Computed values

Within PBEsol, Li7NbO6 in R3, rhombohedral ((11-20) biaxial strain, ε = -1%) is found to have a hole mass (harmonic mean over directions) of 1.196 m_e, an energy relative to the unstrained cell of 1.288 meV/atom and a mean in-plane stress, positive in tension of -1.847 GPa.
HfTiZr2Ta4Ge4 in P4mm, tetragonal (uniaxial [100] strain of +2%, laterally clamped) was studied in OFR2, where its computed band gap equals 0.0 eV.
Within r²SCAN, MnFeCo2Pd4 in Pmm2, orthorhombic is found to have a density of states within about 0.2 eV of the Fermi level of 0.593 states/eV per atom, a spin polarisation near the Fermi level of -54.59 % and a largest spin moment on one atom of 4.001 μB.
Within r²SCAN, Ni6SiGe in R-3m (+0.5% uniaxial strain along [0001]) is found to have a computed band gap of 0.0 eV.
V2NiRu7Si6 in Fmm2, orthorhombic was studied in PBEsol, where its volume equals 12 Å³/atom.
Within LDA, HfOI2 in R3m, rhombohedral (under 1.5 GPa pressure) is found to have a volume of 22 Å³/atom.
Within HSEsol+SOC, Pt5PbP in P4/mmm, tetragonal ((110) biaxial strain, ε = +2.4%) is found to have a density of states within about 0.2 eV of the Fermi level of 0.300 states/eV per atom.
WGe2 in Pnma, orthorhombic was studied in optB86b-vdW, where its density of states within about 0.4 eV of the Fermi level equals 0.142 states/eV per atom.
AgAlS2 in Aem2, orthorhombic was studied in r²SCANh (remark: doubtful: it includes the strain energy of another functional's geometry), where its energy relative to the I-42d order equals 74.13 meV/atom.
Within r²SCAN, BaSrLaTaO6 in Cm is found to have a computed smallest direct gap of 4.370 eV.
Within r²SCAN, a freestanding sheet of TaMoS2Se2 (uniaxially strained by +4% along a shortest lattice vector, transverse dimensions unchanged) (remark: doubtful) is found to have a work function of 6.0 eV.
CB4Cl6O in R3m, rhombohedral (under 0.5 GPa pressure) was studied in rVV10, where its volume equals 20 Å³/atom. Experiment gives CB4Cl6O (R3m) at ambient pressure a volume of 22.69 Å³/atom (292 K, diffraction).
Within SevenNet-0 (machine-learned potential), Y2AuAg3 in P4mm is found to have a volume of 22 Å³/atom.
MnNiGe in P6_3/mmc, hexagonal was studied in HSE06, where its net moment equals 1.3 μB/atom.
GeHfO3 in Pm-3m, cubic (under 9 GPa pressure) was studied in BLYP, where its computed smallest direct gap equals 1.958 eV.
Within AK13, SnMgSeTe in P63mc is found to have a hole mass (harmonic mean over directions) of 0.741 m_e.
B5N4P in Imm2, orthorhombic was studied in PET-MAD-S 1.6 (machine-learned potential) (remark: without LO-TO splitting), where its top optical phonon equals 1127 cm-1.
Within PBEsol, SrIn4Ge3 in P4/mmm is found to have a density of states within about 0.2 eV of the Fermi level of 0.445 states/eV per atom.
Within PET-OMat-S (machine-learned potential), Fe7Co2 in P-3m1, trigonal is found to have a bulk modulus of 172 GPa.
Be4FeSi in F-43m, cubic was studied in B1WC, where its volume equals 8 Å³/atom.
Within MACE-MPA-0 (machine-learned potential), Cd7Se6Te in R3m, rhombohedral is found to have an energy of formation of -0.6 eV/atom.
Within r²SCAN, ZrRuSi in Pnma, orthorhombic (ε_[001] = +2.4%, uniaxial) is found to have a volume of 16 Å³/atom. As measured, unstrained ZrRuSi (P-62m) has a volume of 15.78 Å³/atom (diffraction).
MoPd in Pmma (+4.5% biaxial strain in the (100) plane) was studied in EAM (force field), where its energy relative to the unstrained cell equals 40.42 meV/atom and its mean in-plane stress, positive in tension equals 8.414 GPa.
Within TASK, CuZrF6 in P-1, triclinic is found to have a net moment of 0.1 μB/atom.